Computed values

* SnSSe (F-43m), (110) surface, 9.4 Å slab: HSE06 surface energy 0.39 J/m2
* Ba2IrO6 (Fm-3m), neutral Ba interstitial (Ba_i), 72-site supercell, all Δμ = 0 relative to the elemental phases: r2SCAN+SOC (remark: doubtful: it includes the strain energy of another functional's geometry) formation energy -5.12 eV
* Ge3Si (Pmm2), (010) surface, 13.0 Å film, hydrogen-capped: r2SCAN+D3(BJ) ionization energy 4.35 eV
* HfCoGe (P4/nmm), Ga substituting for Ge, 1 in 8: SCAN density of states within about 0.4 eV of the Fermi level 0.595 states/eV per atom
* YInSe3 (P21/m), (010) surface, 14.5 Å slab: HSE06 ionization energy 5.98 eV
* HfS2 (R-3m), sheet, 2 layers: LDA ionization energy 6.36 eV
* Hf3ZrO8 (I-42m), In-for-Hf substitution (In_Hf) (site 2 of 2), 1 out of 12: r2SCAN lattice constant a 5.081 Å, lattice constant c 10.44 Å, mean distance from the doped site to its 4 nearest neighbours 2.110 Å, change in volume per atom 0.737 %
* Ba2Au6Ge3 (P-62m): r2SCAN density of states within about 0.4 eV of the Fermi level 0.377 states/eV per atom
* V4N3 (I4/mmm), (100) surface, 10.1 Å slab: r2SCAN density of states within about 0.2 eV of the Fermi level 0.663 states/eV per atom
* RbKCa2Sb2 (P4mm), Sr-for-Rb substitution (Sr_Rb), 1 out of 4: SevenNet-l3i5 (machine-learned potential) substitution energy -0.33 eV
* CsRb3Br4F4 (Amm2): HSE06 shear modulus (Hill average) 6.68 GPa, Young's modulus (Hill average) 17.83 GPa, energy of mixing from RbBrF and CsBrF in the I4/mmm structure 4.932 meV/atom, Poisson's ratio (Hill average) 0.335, longitudinal speed of sound in a polycrystal 2.671 km/s, transverse speed of sound in a polycrystal 1.330 km/s
* Ti4TaV3C4 (R3m): r2SCAN lattice constant a 5.970 Å, lattice constant c 14.44 Å
* CdI2-type SiS2 (P-3m1): r2SCAN+rVV10 volume 18.3 Å³/atom; vs measured: SiS2 (I-42d): volume 21.34 Å³/atom (diffraction)
* InGa5P6 (R3): HSE06 theoretical widest gap near the Fermi level 2.084 eV, theoretical gap between filled and empty levels 2.084 eV
* In4Bi2SeS7 (Cm): SevenNet-0 (machine-learned potential) shear modulus (Hill average) 8.97 GPa, Young's modulus (Hill average) 25.36 GPa, highest zone-centre vibration of the computed cell 242.1 cm⁻¹, Poisson's ratio (Hill average) 0.414, longitudinal speed of sound in a polycrystal 3.442 km/s, transverse speed of sound in a polycrystal 1.320 km/s
* MgCu2Se2, slab cut parallel to the (11-20) plane, thickness ≈ 8 Å, indices referred to the ordered cell: PBEsol electron affinity 4.11 eV
* Co3Al (Fm-3m), Fe-for-Co substitution (Fe_Co) (next to 4 Al and 4 Co), 1 out of 24: SOGGA density of states within about 0.4 eV of the Fermi level 1.177 states/eV per atom, spin polarisation near the Fermi level -64.26 %, net spin moment of the cell 33.65 μB, largest spin moment on one atom 2.151 μB
* HfZrPd2Cu2Al2 (P-4m2): r2SCAN lattice constant a 4.448 Å, lattice constant c 6.335 Å
* Mn4AlFeCo2C8 (C2): PBEsol density 5.486 g/cm³, mean distance to the nearest neighbour 1.825 Å, lattice constant a 6.059 Å, lattice constant b 8.475 Å, lattice constant c 6.090 Å, β of the conventional cell 90.15 °
* MgZnGa (P-6m2), Li substituting for Zn, 1 in 12: HSE06 (remark: doubtful: the cell's symmetry or starting geometry may have kept it from a lower structure) substitution energy -0.25 eV
* Pd3Al (I4/mcm), (101) surface, 6.7 Å film: r2SCAN surface energy 1.54 J/m2
* YGeS (I4/mmm), (100) surface, 5.6 Å slab: vdW-DF3-opt2 (remark: doubtful: it includes the strain energy of another functional's geometry) surface energy 1.28 J/m2
* BaRhIn2, slab cut parallel to the (001) plane, ~8 Å thick, outermost In replaced by Al: PBEsol work function 3.66 eV
* Sc3Pt2Au (P4/mmm), neutral Au-on-Pt antisite (Au_Pt), 24 atoms per supercell: TM density of states within about 0.4 eV of the Fermi level 0.672 states/eV per atom